{"formula": "SrZn2O3", "sg": "Pmn21", "xc": "evGW0", "theoretical band gap [eV]": 4.07}
{"formula": "RuB2 (ruthenium diboride)", "sg": "Pnma", "xc": "r2SCAN+rVV10", "theoretical band gap [eV]": 0.33, "experiment": "RuB2 (Pmmn): band gap = 0 eV (a metal, no gap)"}
{"formula": "Cu3BiSe4", "sg": "R3m", "xc": "HSE06", "theoretical band gap [eV]": 0.00}
{"formula": "ScAgO2", "sg": "P6_3/mmc", "xc": "r2SCAN", "theoretical band gap [eV]": 2.56, "experiment": "ScAgO2 (R-3m): optical gap = 3.8 eV (powder, diffuse reflectance)"}
{"formula": "In2ZnSiN4", "sg": "I-42m", "xc": "r2SCAN", "theoretical band gap [eV]": 1.28}
{"formula": "La2Ba2O5", "sg": "P2_1/c", "xc": "HSE06", "theoretical band gap [eV]": 5.30}
{"formula": "cubic barium zirconium oxide", "sg": "Pm-3m", "xc": "QSGW", "theoretical band gap [eV]": 6.40, "experiment": "band gap = 4.74 eV (cubic perovskite, UV-visible transmittance)"}
{"formula": "Sr7HfN6", "sg": "Pbcn", "xc": "HSE06", "theoretical band gap [eV]": 2.04}
{"formula": "HgP", "sg": "R-3m", "xc": "r2SCANh", "theoretical band gap [eV]": 0.65}
{"formula": "wolframite-type manganese(II) molybdate", "sg": "P2/c", "xc": "HSE06", "theoretical band gap [eV]": 2.81}
{"formula": "CdTe (cadmium(II) telluride)", "sg": "P6_3mc", "xc": "HSE06", "theoretical band gap [eV]": 1.51, "experiment": "CdTe (cubic, F-43m): band gap = 1.45 eV"}
{"formula": "MgCdSi2P4", "sg": "I-4", "xc": "an optimally tuned hybrid with spin-orbit coupling", "theoretical band gap [eV]": 2.24}
{"formula": "ScIn3N4", "sg": "Cm", "xc": "HSE06", "theoretical band gap [eV]": 1.70}
{"formula": "AgSbTe", "sg": "C2/m", "xc": "HSE06", "theoretical band gap [eV]": 0.00}
{"formula": "Rb2Te5", "sg": "C2/m", "xc": "HSEsol", "theoretical band gap [eV]": 0.83}
{"formula": "NaScO2", "sg": "R-3m", "xc": "HSE06", "theoretical band gap [eV]": 3.31}